1. rhombohedral Fe₃SnSi (space group R3m, no. 160): PBE density of states within about 0.2 eV of the Fermi energy 0.672 states/eV per atom, spin polarization ratio near the Fermi energy -9.66 %, max. atomic spin moment m_s 1.978 μ_B
2. hexagonal CdIn₂GeO₆ (space group P6̄m2, no. 187), lattice fixed to that of CuIn₂GeO₆: LDA density of states within about 0.2 eV of the Fermi energy 0.068 states/eV per atom
3. tetragonal TiVCN (space group P4/mmm, no. 123): LAK density of states within about 0.2 eV of the Fermi energy 0.541 states/eV per atom, mean Fermi speed 4.695 10⁵ m/s
4. SrAl2SnO6 (space group P4/mmm): r2SCAN density of states within about 0.2 eV of the Fermi energy 0.113 states/eV per atom
5. NbWS₂Se₂, two-dimensional structure: PBEsol density of states within about 0.2 eV of the Fermi energy 0.614 states/eV per atom
6. cubic BaHg (space group Pm3̄m, no. 221), under biaxial strain of +1% in the (001) plane: optB86b-vdW density of states within about 0.2 eV of the Fermi energy 0.707 states/eV per atom, mean Fermi speed 6.619 10⁵ m/s, elastic strain energy 1.014 meV atom⁻¹, average of the two in-plane principal stresses (tension taken as positive) 0.550 GPa
7. CoAl (space group Pm-3m), on the lattice of RhAl: PBE density of states within about 0.2 eV of the Fermi energy 0.594 states/eV per atom, mean Fermi speed 2.679 10⁵ m/s, max. atomic spin moment m_s 0.084 μ_B
8. orthorhombic hafnium monosilicide (space group Cmmm, no. 65): PBE+SOC density of states within about 0.2 eV of the Fermi energy 0.392 states/eV per atom
9. trigonal SrNbSbS₆ (space group P312, no. 149), +1.5% [0001] uniaxial strain: LDA (remark: doubtful) density of states within about 0.2 eV of the Fermi energy 0.088 states/eV per atom
10. orthorhombic PdAuBi₈ (space group C222, no. 21), lattice fixed to that of PdAuSn₈: PBEsol density of states within about 0.2 eV of the Fermi energy 0.524 states/eV per atom
11. cubic selenium (space group Pm3̄m, no. 221): rSCAN density of states within about 0.2 eV of the Fermi energy 0.489 states/eV per atom, mean Fermi speed 15.96 10⁵ m/s
12. hexagonal tantalum mononitride (space group P6₃/mmc, no. 194), lattice fixed to that of TcN: WC density of states within about 0.2 eV of the Fermi energy 0.238 states/eV per atom, mean Fermi speed 5.179 10⁵ m/s
13. orthorhombic Ca₂PtZn (space group Amm2, no. 38), +0.8% [010] uniaxial strain: PBE density of states within about 0.2 eV of the Fermi energy 0.565 states/eV per atom, mean Fermi speed 4.876 10⁵ m/s, elastic strain energy 0.061 meV atom⁻¹, σ_uniaxial (tensile > 0) 0.283 GPa
14. rhombohedral ordered Mg₀.₅Zn₀.₅Lu₂Pd (space group R3̄m, no. 166), under biaxial strain of +2.4% in the (0001) plane: WC density of states within about 0.2 eV of the Fermi energy 0.561 states/eV per atom
15. orthorhombic ordered Zr₀.₅Ti₀.₅WSi₂ (space group Pmm2, no. 25): LDA density of states within about 0.2 eV of the Fermi energy 0.421 states/eV per atom
16. rhombohedral In₂CTe (space group R3m, no. 160), under biaxial strain of +1% in the (0001) plane: PBEsol density of states within about 0.2 eV of the Fermi energy 0.018 states/eV per atom, elastic strain energy 1.925 meV atom⁻¹, average of the two in-plane principal stresses (tension taken as positive) 1.307 GPa
17. merenskyite (palladium ditelluride): optB88-vdW density of states within about 0.2 eV of the Fermi energy 0.505 states/eV per atom, mean Fermi speed 6.598 10⁵ m/s
18. orthorhombic AgAu₂Sn (space group Pmm2, no. 25), +2.4% [010] uniaxial strain: r2SCAN+rVV10 density of states within about 0.2 eV of the Fermi energy 0.279 states/eV per atom
19. PtCu5 (space group P-3m1): r2SCAN density of states within about 0.2 eV of the Fermi energy 0.314 states/eV per atom
20. cubic ScCd (space group Pm3̄m, no. 221), lattice fixed to that of AuCd: r2SCAN density of states within about 0.2 eV of the Fermi energy 0.916 states/eV per atom, mean Fermi speed 3.585 10⁵ m/s
21. B2 HfCo: MS2 (remark: not the ground state; doubtful) density of states within about 0.2 eV of the Fermi energy 0.474 states/eV per atom, max. atomic spin moment m_s 1.265 μ_B
22. monoclinic SnPtTe₄ (space group P2/m, no. 10), +2.4% strain along [010], no Poisson relaxation: PBE density of states within about 0.2 eV of the Fermi energy 0.348 states/eV per atom, elastic strain energy 5.138 meV atom⁻¹, σ_uniaxial (tensile > 0) 2.268 GPa
23. monoclinic WV₃Si₂Ge₂ (space group Pm, no. 6): rSCAN density of states within about 0.2 eV of the Fermi energy 0.587 states/eV per atom
24. Na2V2O3S3 (space group R3), on the lattice of Na2Ta2O3S3: PBEsol (remark: doubtful) density of states within about 0.2 eV of the Fermi energy 0.509 states/eV per atom, spin polarization ratio near the Fermi energy 45.34 %, max. atomic spin moment m_s 1.196 μ_B
25. rhombohedral Re₂Pt₂SnSb (space group R3m, no. 160): PBEsol density of states within about 0.2 eV of the Fermi energy 1.089 states/eV per atom, spin polarization ratio near the Fermi energy -0.04 %, max. atomic spin moment m_s 1.391 μ_B
26. cubic In₄P₃N (space group P4̄3m, no. 215): r2SCAN (remark: doubtful) density of states within about 0.2 eV of the Fermi energy 0.014 states/eV per atom
27. hexagonal Li₂Ag (space group P6/mmm, no. 191), lattice fixed to that of Li₂Pd: PBEsol density of states within about 0.2 eV of the Fermi energy 0.332 states/eV per atom, mean Fermi speed 7.532 10⁵ m/s
28. tetragonal Th₂SbPTe₂ (space group P4̄m2, no. 115): LAK density of states within about 0.2 eV of the Fermi energy 0.283 states/eV per atom
29. hexagonal tungsten carbide, under biaxial strain of -1.5% in the (0001) plane: LDA density of states within about 0.2 eV of the Fermi energy 0.137 states/eV per atom
30. tetragonal CoNiGeSi (space group P4mm, no. 99), under biaxial strain of -3% in the (100) plane: RPBE density of states within about 0.2 eV of the Fermi energy 0.512 states/eV per atom, mean Fermi speed 3.264 10⁵ m/s
31. nickel: revTPSS density of states within about 0.2 eV of the Fermi energy 1.461 states/eV per atom, mean Fermi speed 3.123 10⁵ m/s, spin polarization ratio near the Fermi energy -77.64 %, max. atomic spin moment m_s 0.678 μ_B; vs lab value: ordered moment = 0.6 μB (for Ni, reduced to saturation at 0 K)
32. hexagonal InBN₂ (space group P6̄m2, no. 187): rVV10 density of states within about 0.2 eV of the Fermi energy 0.115 states/eV per atom